{"formula": "NaMnSi2O6", "sg": "C2/c", "xc": "r²SCAN", "atomic volume [A^3/atom]": 10.6, "experimental value": "volume = 10.60 Å³/atom (diffraction)"}
{"formula": "SrTe2", "sg": "C2/c", "xc": "GGA-PBEsol", "atomic volume [A^3/atom]": 35.0}
{"formula": "ZnIn2Se4 (zinc indium selenide)", "sg": "P-42m", "xc": "HSE", "atomic volume [A^3/atom]": 27.6, "experimental value": "ZnIn2Se4 (I-4): volume = 26.60 Å³/atom (diffraction)"}
{"formula": "Sn3GeSSe7", "sg": "Cm", "xc": "PET-MAD-S 1.6+D3(BJ) (machine-learned potential)", "atomic volume [A^3/atom]": 24.9}
{"formula": "SrPd2In", "sg": "P63/mmc", "xc": "r²SCAN", "atomic volume [A^3/atom]": 23.7}
{"formula": "LiMgLa2Rh2Si4", "sg": "C222", "xc": "HSE03", "atomic volume [A^3/atom]": 18.2}
{"formula": "Cs2AgNbS4", "sg": "Fddd", "xc": "HSE", "atomic volume [A^3/atom]": 34.0, "experimental value": "volume = 32.21 Å³/atom (diffraction)"}
{"formula": "Fe4Co4Si3Ge", "sg": "Pm", "xc": "r²SCAN", "atomic volume [A^3/atom]": 11.3}